formula  space group  theory  net magnetic moment [μB/atom]  lab value
UCoGa  P-62m  r2SCAN  0.53  saturation moment per atom = 0.1867 μB (1.8 K, spontaneous magnetisation along c)
monoclinic Cu₂PdF₆  C2/c  r2SCAN  0.00  -
Y4RhIn  C2/c  r2SCAN  0.03  -
orthorhombic Mn₆Co₅Ge  Cmmm  r2SCAN  2.21  -
cubic K₆EuBr₈  Fm-3m  r²SCAN+rVV10  0.47  -
LiPdCl4  P21/c  r²SCAN+rVV10  0.00  -
monoclinic PdPtF₅  C2/c  r2SCAN  0.00  -
monoclinic TaFeSi  P2₁/m  r2SCAN  0.00  -
rhombohedral CrTi₃Te₈  R-3m  r²SCAN+rVV10  0.00  -
tetragonal Ni₂RhZn  I4/mmm  r2SCAN  0.37  -
orthorhombic FeCo₂Pt₆  Fmmm  r2SCAN  1.03  -
monoclinic Li₄PbMnO₆  C2  r²SCAN+U  0.00  -
La4MnGa12  Im-3m  r2SCAN  0.00  -
LaS  P63/mmc  r²SCAN+rVV10  0.00  -
monoclinic Ca₂Co₂Ge₂N  C2/m  r2SCAN  0.00  -
monoclinic Sr₃Fe₂IrO₉  C2/m  r²SCAN+U  0.00  -
orthorhombic CsSrCdF₆  Imma  r2SCAN  0.00  -
tetragonal LuUCu₄Si₄  P4/mmm  r2SCAN  0.00  -
Ag2GaGeS4  I-4  r2SCAN  0.11  -
orthorhombic V₁₂SnGe₃  Pmmm  r2SCAN  0.12  -
Cu(HSO4)2  P21/c  r²SCAN+U  0.08  -
trigonal NaNiScF₆  P-31c  r²SCAN+U  0.22  -
orthorhombic Ba₂MnSbSe₅  Cmc2₁  r²SCAN+rVV10  0.44  -
monoclinic KRh₂O₄  Pm  r2SCAN  0.00  -